Calculated properties

When elemental rubidium in Im-3m, cubic (+1.6% biaxial strain in the (001) plane) is calculated with DFT (LDA) (remark: doubtful: the k-mesh, or the interpolation on it, may be too coarse), the cell volume per atom is 77.5 A^3/atom. In the lab, unstrained Rb (Im-3m) shows a volume of 88.37 Å³/atom (77 K, diffraction).
We ran DFT (r2SCAN) on B1 hafnium mononitride and found that its cell volume per atom is 11.6 A^3/atom. Experimentally, it has a volume of 11.53 Å³/atom (diffraction).
We ran AM05 on hexagonal dilithium peroxide in P6<sub>3</sub>/mmc, hexagonal (+3% biaxial strain in the (11-20) plane) and found that its cell volume per atom is 8.6 A^3/atom. Experimentally, unstrained LiO (P63/mmc) has a volume of 8.47 Å³/atom (diffraction).
When InB<sub>3</sub>N<sub>4</sub> in P-43m, cubic is calculated with MACE-MPA-0 (machine-learned potential), the cell volume per atom is 8.1 A^3/atom.